GW (G0W0 from r2SCAN) predicts that orthorhombic erbium cobaltite (remark: 4f levels left out) has a calculated band gap of 1.69 eV.
r2SCAN predicts that rhombohedral Eu₃Pd₂ (R3̄) has an atomic volume of 27.6 Å3/atom. When it is measured, the volume is 28.34 Å³/atom (diffraction).
r2SCAN gives LaCrO4Br (C2/m) an effective mass of electrons at an angle of 4° to the crystallographic c axis of 5.0 m_e, an electron effective mass at 4° from the normal to the bc plane of 10 m_e and a m_e*[010] of 19 m_e.
r2SCAN+rVV10 gives monoclinic Ba₃CeTh₂As₆ (C2/m) an average partial charge on barium by Bader partitioning of 1.32 e, an average partial charge on cerium by Bader partitioning of 1.69 e, an average partial charge on thorium by Bader partitioning of 2.02 e and an average partial charge on arsenic by Bader partitioning of -1.61 e.
r2SCAN gives MgRuGa2 (Cmcm) a R(450 nm) of 43 %, a R(550 nm) of 51 %, a R(633 nm) of 58 % and a R(650 nm) of 58 %.
r2SCAN predicts that Ti3Fe2Ga (P4/mmm) has an average imaginary part of the interband relative permittivity (800–2500 nm) of 35.
r2SCAN+rVV10 predicts that trigonal Sr₃Mn₂Cu₂Sb₄ (P3̄m1) has a maximum integrated spin magnetization within an atomic sphere of 4.22 Bohr magnetons.
r2SCAN+rVV10 predicts that MoO3-II (P21/m) has an average volume of molybdenum atoms by Bader partitioning of 9.2 Å³ and an average volume of oxygen atoms by Bader partitioning of 13.4 Å³.
r2SCAN+rVV10 predicts that monoclinic RbCu₂I₂Br (P2₁/m) has an atomic volume of 30.7 Å3/atom.
r2SCAN+rVV10 predicts that Y2OCl3 (C2/m) has a m_e*[010] of 2.0 m_e, an effective electron mass at 2° to the a direction of 2.1 m_e and an effective electron mass at 2° to the ab-plane normal of 15 m_e.
r2SCAN shifted to the HSE06 gap gives Au2ScO4 (C2/c) a refractive index at 589 nm at 63° to the c axis of 3.48, an index of refraction along b at a wavelength of 589 nm of 3.10 and a real part of the refractive index at 589 nm with the electric field 20° off the a axis of 2.72.
r2SCAN+rVV10 gives monoclinic Cs₃Sc₂NpTe₆ (C2/m) a net magnetic moment μ of 0.00 μ_B/atom.